formula & symmetry & system & expt. & method & calculated band gap E$_g$ [eV] \\
\hline
Cu$_2$GeS$_2$Se$_2$Zn & Pmn2$_1$ & - & Cu2GeS2Se2Zn (alloy, I-4): band gap = 1.69 eV (film, external quantum efficiency edge) & HSE06 & 1.45 \\
Li2HgGeTe4 & I-42m, No. 121 & - & - & HSE06 & 1.25 \\
CsBa3(CN2)(N3)F4 & P21212 & - & - & HSE06 & 4.19 \\
B$_2$LaOs$_2$ & Fddd & - & - & r²SCAN+rVV10 & 0.00 \\
AlCaLi$_2$LuMgN$_4$ & P2$_1$/c & - & - & r²SCAN & 2.04 \\
Bi$_2$S$_2$Se & Pnma & - & - & HSE06 & 1.39 \\
Al5AsP4 & Cmc21 & - & - & HSE06 & 2.59 \\
RbLiO2 & P21/m & - & - & HSE06 & 4.36 \\
Hg3BeS4 & I-42m & - & - & r²SCAN & 0.79 \\
Cd$_{12}$LaNTe$_{15}$Zn$_3$ & R3m & - & - & HSEsol & 1.66 \\
CGaHf$_2$ & P6$_3$/mmc & - & - & r²SCAN & 0.00 \\
HfS$_2$ & Fd$\bar{3}$m & - & HfS2 (1T, CdI2-type, P-3m1): band gap = 1.99 eV (300 K, optical absorption) & G0W0 with spin-orbit coupling & 1.68 \\
HfLi$_2$N$_3$Sc & P2$_1$/m & - & - & HSE06 & 2.35 \\
langasite-type Ga$_3$O$_{14}$Si$_2$Sr$_3$Ta & - & - & - & HSE06 & 5.81 \\
PtIn3 & Cmcm & - & - & r²SCAN & 0.00 \\
wurtzite BeSe & P63mc & - & BeSe (adamantine, F-43m): band gap = 4.3 eV (300 K) & G0W0 with spin-orbit coupling & 4.70 \\
AlNaRu$_3$TeTi$_3$ & I$\bar{4}$m2 & - & - & PBEsol & 0.00 \\
stannite-type CuInS$_4$Zn$_2$ & - & - & - & HSE06 & 2.06 \\
As$_2$LaLi$_3$ & R$\bar{3}$m & - & - & HSE06 & 0.95 \\
Zn2W3O8 & P63mc & start: r²SCAN & - & GW (G₀W₀@r²SCAN) & 3.20 \\
BrHfIN$_2$Zr & P2 & - & - & HSE06 & 2.94 \\
Al$_4$Se$_{11}$Si$_2$Te$_3$Tl$_8$ & P1 & - & - & HSE06 & 1.23 \\
Hg$_4$Rb$_7$Te$_4$Tl & P$\bar{4}$3m & - & - & HSE06 & 1.62 \\
InNa$_2$S$_4$Sc & P2/m & - & - & G0W0 with spin-orbit coupling & 2.95 \\